Computed values

Task: estimate the DFT (r2SCAN) result for In3Al4P4As3 (R3m, #160).
Answer: formation energy -0.53 eV/atom

Q: What does DFT (PBEsol) give for Hg4SeTe3 (Pmm2, #25)?
A: The bulk modulus is 44 GPa.

Q: What does DFT (r2SCAN) give for ScCuS2 (scandium copper sulfide) (R-3m, #166)?
A: The volume is 21.7 Å³/atom.
In the lab, ScCuS2 (P3m1) shows a volume of 18.40 Å³/atom (diffraction).

Task: estimate the SevenNet-l3i5+D3(BJ) (machine-learned potential) result for chalcopyrite magnesium silicon arsenide (biaxially strained by -3% in the (001) plane).
Answer: lowest optical phonon at the zone centre (negative if imaginary) 54.58 cm⁻¹

Q: What does rVV10 give for Be2TeS (P2/m)?
A: The formation energy is -0.60 eV/atom.

Q: What does DFT (r2SCAN) give for gamma-magnesium orthosilicate (biaxially strained by -2.4% in the (001) plane)?
A: The static dielectric constant is 7.3.
Experiment gives unstrained Mg2SiO4 (forsterite, Pnma) a static permittivity of 6.3 (commercial microwave dielectric ceramic).

Q: What does DFT (r2SCAN) give for wurtzite BeO (P63mc) (+1% uniaxial strain along [11-20])?
A: The volume is 6.9 Å³/atom.
Experimentally, unstrained BeO (P63mc) has a volume of 6.90 Å³/atom (diffraction).

Q: What does r2SCAN+SOC give for the Nb-Ta-Mo compound NbTa2Mo5 (I4/mmm, #139)?
A: The volume is 16.4 Å³/atom.